## monoclinic Sn$_2$ZrS$_2$Se$_4$ (C2/m, No. 12), P = 1 GPa
rVV10 results
volume: 25.1 Å3/atom

## Zr3S2Se4 (R3)
rVV10 results
volume: 25.1 Å3/atom

## orthorhombic PtCoRuW (Pmmm, No. 47)
DFT-HSE06 results
volume: 13.9 Å3/atom

## monoclinic Zn$_3$CdSe$_3$Te (Cm, No. 8)
DFT-PBEsol results
volume: 25.1 Å3/atom

## TaCsOBr₃Cl (P1)
DFT-PBEsol results
volume: 28.7 Å3/atom

## cubic AuCaSrSb (F$\bar{4}$3m, No. 216), under uniaxial strain of +0.75% in the [100] direction
DFT (LDA) results
volume: 26.3 Å3/atom

## Cu₄Ge₂SeSTe₄ (Cm)
DFT-PBEsol results
volume: 23.8 Å3/atom

## Fe3Ga2Al (P4/mmm)
AM05 results
volume: 11.6 Å3/atom

## monoclinic LiNb$_3$O$_8$ (lithium triniobate) (Cm, No. 8), P = 8 GPa
DFT-PBEsol results
volume: 12.5 Å3/atom
experiment: LiNb3O8 (P21/c) at ambient pressure: volume 11.39 Å³/atom (diffraction)

## Pt3Sn2Pb (R32)
DFT-HSE06 results
volume: 20.8 Å3/atom

## orthorhombic Mg$_2$SiO$_4$ (magnesium orthosilicate) (Cmc2$_1$, No. 36), P = 15 GPa
PET-MAD-S 1.6 (machine-learned potential) results
volume: 8.1 Å3/atom
experiment: Mg2SiO4 (Pnma) at ambient pressure: volume 10.37 Å³/atom (diffraction)

## monoclinic Zn$_4$Cs$_2$Rb$_2$As$_3$P (Cm, No. 8)
DFT-HSE06 results
volume: 29.5 Å3/atom

## Mn2SnS4 (Cmmm)
DFT-HSE06 results
volume: 20.4 Å3/atom

## hexagonal BiTiSe$_2$ (P$\bar{6}$m2, No. 187)
PET-OMat-S (machine-learned potential) results
volume: 24.7 Å3/atom

## tetragonal zirconium dioxide, P = 15 GPa
DFT-r2SCAN results
volume: 10.6 Å3/atom
experiment: ZrO2 (P42/nmc) at ambient pressure: volume 11.16 Å³/atom (diffraction)

## rhombohedral PbGe$_4$SSe$_4$ (R3m, No. 160)
DFT-PBEsol results
volume: 22.5 Å3/atom

## rhombohedral SnZnSc$_2$O$_6$ (R3, No. 146)
LDA+U results
volume: 11.2 Å3/atom

## CaPbTe2 (Cmmm)
SCAN results
volume: 33.5 Å3/atom

## tetragonal GaZn$_2$AgSe$_4$ (I$\bar{4}$2m, No. 121), under uniaxial strain of +1.2% in the [110] direction
r2SCAN+D4 results
volume: 23.6 Å3/atom

## Nb6V (C2/m)
MACE-MPA-0 (machine-learned potential) results
volume: 17.6 Å3/atom

## hexagonal Rh$_3$CaSiGe (P$\bar{6}$m2, No. 187)
DFT-r2SCAN results
volume: 16.6 Å3/atom

## cubic Ni$_3$W (Pm$\bar{3}$m, No. 221)
OFR2 results
volume: 11.7 Å3/atom

## orthorhombic PdMo$_4$ (Fmmm, No. 69)
PET-OMat-S (machine-learned potential) results
volume: 15.6 Å3/atom

## Rh2CuAl3 (P-3m1)
DFT-HSE06 results
volume: 13.2 Å3/atom

## rock-salt indium(III) phosphide, under uniaxial strain of -2.25% in the [111] direction
DFT-PBEsol results
volume: 20.2 Å3/atom
experiment: unstrained InP (F-43m): volume 25.41 Å³/atom (diffraction)

## Sc3Cu2Zn (P4/mmm)
DFT-PBEsol results
volume: 17.0 Å3/atom

## trigonal Ir$_2$RuSi$_2$ (P$\bar{3}$m1, No. 164)
PET-MAD-S 1.6 (machine-learned potential) results
volume: 14.0 Å3/atom

## orthorhombic Ag$_5$ZnHf$_6$ (Cmm2, No. 35)
PET-OMat-S (machine-learned potential) results
volume: 19.4 Å3/atom

## SrHfIr2Al (I-4m2)
DFT-PBEsol results
volume: 20.4 Å3/atom

## tetragonal Pb$_4$GeTe$_5$ (I4/mmm, No. 139)
MACE-MPA-0 (machine-learned potential) results
volume: 33.9 Å3/atom

## KHS (Cmcm)
PET-OMat-S (machine-learned potential) results
volume: 23.7 Å3/atom

## tetragonal ScAgGeS$_4$ (I$\bar{4}$, No. 82)
PET-OMAD-S (machine-learned potential) results
volume: 24.2 Å3/atom